[HSEsol] SbAsP2 [P1, No. 1], freestanding sheet, N = 2 layers (remark: doubtful: the step to a band edge, which was taken from another method's bands, may not hold here): calculated electronic band gap = 0.48 eV
[r2SCAN] Mg4PBr5 [P-62m, No. 189], (10-10) surface, 20.4 Å thick film: calculated electronic band gap = 2.73 eV
[HSE06] B1 NaI, (110) surface, 4.5 Å thick film: calculated electronic band gap = 4.43 eV; vs experiment: bulk NaI (Fm-3m): band gap 5.9 eV
[PW91] MgO [Fm-3m, No. 225], (001) surface, 17.0 Å thick film: calculated electronic band gap = 3.63 eV; vs experiment: bulk MgO (magnesia, Fm-3m): band gap 7.8 eV
[HSE06@PBE] Zn3S2Se [Imm2, No. 44], (010) surface, 17.3 Å thick film: calculated electronic band gap = 2.97 eV
[PBE] Al2PSb [R3m, No. 160], (11-20) surface, 4.1 Å thick film: calculated electronic band gap = 1.87 eV
[PBEsol] CrMnB8 [C2/m, No. 12], (100) surface, 10.8 Å thick film: calculated electronic band gap = 0.00 eV
[PBEsol] SrPd2As2 [P4/nmm, No. 129], (100) surface, 8.8 Å thick film: calculated electronic band gap = 0.00 eV; vs experiment: bulk SrPd2As2 (ThCr2Si2 type, collapsed tetragonal, I4/mmm): band gap 0 eV (a metal, no gap)
[PBEsol] In [Im-3m, No. 229], (001) surface, 5.7 Å thick film: calculated electronic band gap = 0.00 eV; vs experiment: bulk In (I4/mmm): band gap 0 eV (a metal, no gap)
[HSE06@PBE] sphalerite-type CdTe, (110) surface, 13.6 Å thick film: calculated electronic band gap = 2.02 eV; vs experiment: bulk CdTe (β, F-43m): band gap 1.44 eV (300 K)
[HSE03] HfZrCl8 [P2, No. 3]: calculated electronic band gap = 4.63 eV
[HSE06@PBE] BaSr3Zr2O8 [Amm2, No. 38]: calculated electronic band gap = 5.11 eV
[PBEsol] matlockite-type BaFCl, (100) surface, 4.3 Å thick film: calculated electronic band gap = 5.63 eV
[HSE06@PBE] Sb2S3 [P-3m1, No. 164]: calculated electronic band gap = 0.73 eV; vs experiment: Sb2S3 (orthorhombic): band gap 1.7 eV (0 K, approximate)
[HSE06@PBE] Hf3SiO8 [P-43m]: calculated electronic band gap = 6.24 eV
[PBEsol] Ga2ScInO6 [P1]: calculated electronic band gap = 2.17 eV
[LDA] AgFeAs [P4/nmm, No. 129], (001) surface, 18.3 Å thick film (remark: doubtful): calculated electronic band gap = 0.00 eV
[PBE] SnSiO4 [I41/amd, No. 141], (110) surface, 7.0 Å thick film: calculated electronic band gap = 1.70 eV
[revPBE+D3] Ga2SeS [P3m1, No. 156], freestanding sheet, N = 3 layers: calculated electronic band gap = 1.57 eV
[r2SCAN] GaAlO3 [Cc, No. 9], (010) surface, 5.6 Å thick film: calculated electronic band gap = 3.75 eV; vs experiment: GaAlO3 (alloy, R-3c): band gap 6.45 eV (film, XPS energy-loss onset)
[LDA] Ni3Sn2Sb2 [C2/m, No. 12], (001) surface, 10.1 Å thick film: calculated electronic band gap = 0.00 eV
[vdW-DF-cx] GeSiO4 [P21/c, No. 14]: calculated electronic band gap = 2.49 eV
[PBEsol+D3(BJ)] Au3CuSn4 [C2/m, No. 12], (100) surface, 10.8 Å thick film: calculated electronic band gap = 0.00 eV
[PBEsol] Zn3SiO5 [P4/nmm, No. 129]: calculated electronic band gap = 1.68 eV
[PBE0] GaScAl2O6 [R3]: calculated electronic band gap = 7.30 eV
[HSE06] Mg4SiGe [R-3m], (11-20) surface, 4.5 Å film: calculated electronic band gap = 0.90 eV
[PBE] HfSiO4 [F-43m, No. 216]: calculated electronic band gap = 4.75 eV; vs experiment: HfSiO4 (amorphous): band gap 6.0 eV
[PBEsol] PtAg3Cu4 [R3m], (11-20) surface, 6.8 Å film: calculated electronic band gap = 0.00 eV
[HSE06] YAs, (001)-oriented film, ≈12 Å thick, Y → Sc substitution at the outermost Y sites: calculated electronic band gap = 0.00 eV
[LDA] InAlN2 [I-42d, No. 122]: calculated electronic band gap = 1.54 eV; vs experiment: Al0.5In0.5N (alloy, wurtzite, P63mc): optical gap 2.56 eV (film, sputtered on sapphire, degenerate n-type 10^20-10^21 cm-3, Burstein-Moss shifted)
[r2SCAN] Mg2Bi [Amm2], (010) surface, 3.5 Å film (remark: doubtful: so small a gap may close between the k-points): calculated electronic band gap = 0.08 eV
[GLLB-SC] Bi2SeTe2 [R3m, No. 160], freestanding sheet, 1 layer thick: calculated electronic band gap = 1.97 eV; vs experiment: Bi2SeTe2 (R-3m): band gap 0.3 eV (n-type)